[r2SCAN+U] monoclinic TiRhCuAgO4 (space group P2/m): atomic volume = 13.1 A^3/atom
[r2SCAN+rVV10] orthorhombic MoP2 (molybdenum diphosphide) (space group Pnnm): atomic volume = 16.7 A^3/atom
[r2SCAN] monoclinic tungsten iridium silicide (WIr3Si4) (space group P2_1/m): atomic volume = 14.1 A^3/atom
[r2SCAN] tetragonal Ti-Mn-Al compound Ti4MnAl3 (space group P4/mmm), spin-unpolarized: atomic volume = 15.2 A^3/atom
[r2SCAN] suolunite (Ca2Si2O5(OH)2·H2O): atomic volume = 10.2 A^3/atom [observed: volume 10.29 Å³/atom (diffraction)]
[r2SCAN+rVV10] rhombohedral yttrium copper aluminum phosphide (YCuAlP) (space group R3m): atomic volume = 20.2 A^3/atom
[r2SCAN+rVV10] monoclinic zirconium selenide (Zr3Se5) (space group C2/m): atomic volume = 24.0 A^3/atom
[r2SCAN+rVV10] hexagonal Th-Fe-Co compound ThFe3Co2 (space group P6/mmm): atomic volume = 14.9 A^3/atom
[r2SCAN] cubic gadolinium copper chromium sulfide (GdCuCr4S8) (space group F-43m): atomic volume = 19.2 A^3/atom
[PBEsol] tetragonal TiHfNiLa4N7 (space group P4_2mc): atomic volume = 15.3 A^3/atom
[r2SCAN+U+rVV10] NaNi3O6 (space group I41/amd): atomic volume = 10.2 A^3/atom
[r2SCAN] triclinic lithium yttrium iron sulfide (Li2Y2FeS5) (space group P-1): atomic volume = 21.3 A^3/atom
[r2SCAN+U] FeSc3O6 (space group P1): atomic volume = 11.5 A^3/atom
[r2SCAN] hexagonal titanium molybdenum carbide (TiMoC2) (space group P6_3/mmc): atomic volume = 10.1 A^3/atom
[r2SCAN] rhombohedral palladium silicide (PdSi3) (space group R-3m): atomic volume = 17.9 A^3/atom
[r2SCAN] monoclinic Ba2SiSb6 (space group C2/m): atomic volume = 34.5 A^3/atom